Computed values

WMoTe₄, isolated sheet; DFT-PBEsol; E_vac − E_CBM 3.74 eV
Pt; DFT-PBE; volume 15.7 A^3/atom; vs experimental value: volume 15.09 Å³/atom (diffraction)
Nb3WSi2 (C2); PET-MAD-S 1.6 (machine-learned potential); volume 15.8 A^3/atom
GePb7C7Sn (P3m1); DFT-PBE (remark: doubtful: it includes the strain energy of another functional's geometry); formation enthalpy 1.27 eV/atom
Ta₂HfW₂C₅ (C2/m); PET-OMAD-S (machine-learned potential); lowest ω_opt(Γ) (< 0 if imaginary) 88.28 cm-1
TiSi (Cmmm), +3% biaxial strain in (001), no Poisson relaxation; DFT (LDA); lowest ω_opt(Γ) (< 0 if imaginary) 120.6 cm-1
PbZrO₂I₂ (P4mm); SevenNet-0+D3(BJ) (machine-learned potential); volume 22.9 A^3/atom
L21 Rh₂CuSn, +1.2% biaxial strain parallel to (001); DFT-PBE; calculated bandgap 0.00 eV
red HgI₂; DFT (LDA); Voigt–Reuss–Hill shear modulus 6.83 GPa; VRH Young's modulus 18.15 GPa; C11 35.43 GPa; C12 8.02 GPa; C13 14.32 GPa; vs experimental value: shear modulus 5.85 GPa (tetragonal, 293 K, Hill average of single-crystal elastic constants, ultrasonic pulse)
InGaNAs (R3m), -3% uniaxial strain along [11-20]; DFT-PBEsol; volume 18.4 A^3/atom
Mn₂AgAl (P4/mmm), (001)-layered antiferromagnetic order; DFT-PBEsol; volume 14.0 A^3/atom
MnMoGe2 (P21), -2% biaxial strain in the (001) plane; DFT-PBE; magnetization M 0.61 Bohr magnetons per atom
A15 Cr₃Pt, initial space group P42/mmc; DFT-PBEsol; formation enthalpy -0.03 eV/atom
KNaBiNbO₆ (Pmmm); SevenNet-l3i5 (machine-learned potential); volume 14.0 A^3/atom
cubic CaTiO₃ (Pm3̄m), under 1.5 GPa pressure; GW (G₀W₀@PBE); calculated lowest direct band-gap energy E_dir 3.900 eV; vs experimental value: CaTiO3 (orthorhombic perovskite, Pnma) at ambient pressure: smallest direct gap 3.5 eV (Gamma-Gamma, approximate)
Cu₆SnGe (Pmm2), +0.8% [010] uniaxial strain; DFT-PBE; lattice parameter a 4.273 Å; b lattice parameter 5.583 Å; c-axis lattice parameter 4.652 Å; ρ_calc 8.567 g cm⁻³; average nearest-neighbor distance 2.630 Å; shortest Ge–neighbor distance in the first coordination shell 2.628 Å
YZn₃PAs₂ (P6̄m2); DFT (LDA) (remark: without LO-TO splitting); top zone-centre optical mode 393 cm-1
L12 LaSn3 (Pm-3m); RPBE; volume 28.6 A^3/atom; vs experimental value: volume 27.34 Å³/atom (diffraction)
Ga₂AlSbAs₂ (I4̄m2); DFT-PBEsol (remark: doubtful: the gap is so narrow that the bands may be inverted); hole effective mass mh* harmonically averaged over directions 0.071 m_0
NaLaHf₂O₆ (I4̄2m); SevenNet-l3i5 (machine-learned potential); formation enthalpy -3.27 eV/atom
Si₄CGe₃ (Amm2), +0.8% [010] uniaxial strain; PET-OMat-S (machine-learned potential); E_strain 0.653 meV atom⁻¹; uniaxial stress σ (positive in tension) 1.330 GPa
chalcopyrite CdSnAs₂; PET-OMAD-S (machine-learned potential); bulk modulus B0 54 GPa
InGa₂AsSb₂ (P3m1), sheared by +0.75% between the [0001] and [11̄00] axes; MACE-MPA-0 (machine-learned potential); E_strain 0.103 meV atom⁻¹; shear stress σs 0.146 GPa
rutile NiF2 (P42/mnm); DFT-r2SCAN; calculated bandgap 2.75 eV; vs experimental value: band gap 9.0 eV
Pb₅Ge₃O₈ (Cm), under 1 GPa pressure; rev-vdW-DF2; calculated bandgap 1.10 eV
La₂YAl₃O₉ (Cmmm), +2.4% biaxial strain parallel to (001); HSE06@PBE; calculated bandgap 4.54 eV
LaTaO₂S₂ (R3̄m), at the lattice parameters of ErTaO₂S₂; DFT (LDA); calculated bandgap 0.16 eV
GaAl₄ (I4/mmm); MACE-MPA-0 (machine-learned potential); bulk modulus B0 77 GPa
InGa₃P₃As (Cm); DFT-PBEsol; lattice parameter a 13.10 Å; b lattice parameter 3.956 Å; c-axis lattice parameter 6.876 Å; ρ_calc 4.653 g cm⁻³; average nearest-neighbor distance 2.384 Å; cell angle beta (conventional cell) 99.91 deg
CaMgBiF (P4/nmm); DFT-PBEsol (remark: without LO-TO splitting); top zone-centre optical mode 290 cm-1
Ga₂Al₅ (C2/m); PET-OMAD-S (machine-learned potential); Voigt–Reuss–Hill shear modulus 22.02 GPa; VRH Young's modulus 60.09 GPa
Mg₄Se₃S (P4̄3m); PET-OMat-S (machine-learned potential); volume 26.0 A^3/atom